Simulation summary

orthorhombic Ti2NbCN2 in Amm2, No. 38 by PET-OMAD-S (machine-learned potential) -> mean atomic volume 9.9 Å3/atom
rhombohedral Ga8P3NAs4 in R3m, No. 160, (0001) in-plane biaxial strain of +1.5%, no out-of-plane cell relaxation by GFN1-xTB (tight binding) -> elastic strain energy 4.615 meV per atom, mean in-plane stress σ∥ (positive = tensile) 2.147 GPa
AlTaO4 in C2/m by HSE06@PBE -> theoretical Eg 6.04 eV
orthorhombic copper mercury tin sulfide (Cu2HgSnS4) in Pmn2_1, No. 31 by SevenNet-0 (machine-learned potential) -> ΔHf -0.30 eV atom⁻¹
monoclinic aluminum indium nitride (Al5InN6) in C2/m, No. 12 by DFT-LDA -> ΔHf -1.27 eV atom⁻¹
orthorhombic intermetallic FeMnPtNi in Pmmm, No. 47, under biaxial strain of +3% in the (001) plane by DFT (PBEsol) -> mean atomic volume 12.6 Å3/atom
trigonal Zn2SSe in P3m1, No. 156, under biaxial strain of +1% in the (0001) plane by DFT (r2SCAN) -> mean atomic volume 21.4 Å3/atom
hexagonal zirconium indium carbide (Zr2InC) in P6_3/mmc, No. 194, with the lattice vectors of Ti2InC by DFT (PBE) -> average nearest-neighbor distance 2.382 Å, avg. NN distance at the Zr site (3 neighbors) 2.194 Å
tetragonal HfGeSi2O8 in I-4m2, No. 119 by DFT (r2SCAN) -> harmonic mean of the directional hole effective masses 1.971 m_0
orthorhombic chromium niobium oxide (CrNbO4) in Cmmm, No. 65, uniaxial ε_[010] = +2.25%, ε⊥ = 0 by hybrid DFT (HSE06) -> highest spin magnetic moment among all atomic sites 2.473 μ_B
orthorhombic intermetallic AuAg2Pd2 in Aea2, No. 41 by DFT (PBE) -> density of electronic states g(E) within roughly 0.2 eV on either side of the Fermi level 0.423 states/eV per atom
HfZrO4 in P-4m2, +3% biaxial strain in the (001) plane by HSE06@PBE -> theoretical Eg 5.68 eV
trigonal In3PAs2 in P3m1, No. 156, +2% [0001] uniaxial strain by DFT (PBE) -> mean atomic volume 28.9 Å3/atom
orthorhombic titanium oxide (TiO2) in Pnma, No. 62 by DFT (PBEsol) -> largest Ti–ligand distance in the first coordination shell 1.979 Å
BaS3 in P-421m by DFT (PBEsol) -> mean atomic volume 24.0 Å3/atom; vs experiment: BaS3 (P21212): volume 24.16 Å³/atom (diffraction)
SnBiInTe4, sheet by HSE06@PBE -> theoretical minimum direct energy gap 1.009 eV
trigonal WMoSe2Te2 in P3m1, No. 156, under biaxial strain of +2.25% in the (0001) plane by PET-MAD-S 1.6+D3(BJ) (machine-learned potential) -> mean atomic volume 23.6 Å3/atom
SrPbAsBr in Pmm2 by GLLB-SC -> theoretical Eg 1.19 eV
AgSn in P3m1 by r2SCAN+D3(BJ) (remark: doubtful) -> density of electronic states g(E) within roughly 0.2 eV on either side of the Fermi level 0.324 states/eV per atom
orthorhombic potassium bismuth hafnium oxide (KBiHf2O6) in Amm2, No. 38, at 15 GPa by DFT (PBEsol) -> harmonic mean of the directional hole effective masses 1.621 m_0
orthorhombic intermetallic NbMo in Cmmm, No. 65, at 4 GPa by MACE-MPA-0 (machine-learned potential) (remark: without LO-TO splitting) -> top zone-centre optical mode 239 cm⁻¹
monoclinic Zn2SnGeO6 in C2/m, No. 12, +1% [001] uniaxial strain by DFT (PBEsol) -> theoretical Eg 1.47 eV
GeSb2Te4, sheet, -1% equibiaxial in-plane strain by DFT (PBE) (remark: doubtful) -> electron affinity χ 4.08 eV
tetragonal tungsten sulfide (WS3) in P4/nmm, No. 129 by PET-MAD-S 1.6 (machine-learned potential) -> mean atomic volume 28.3 Å3/atom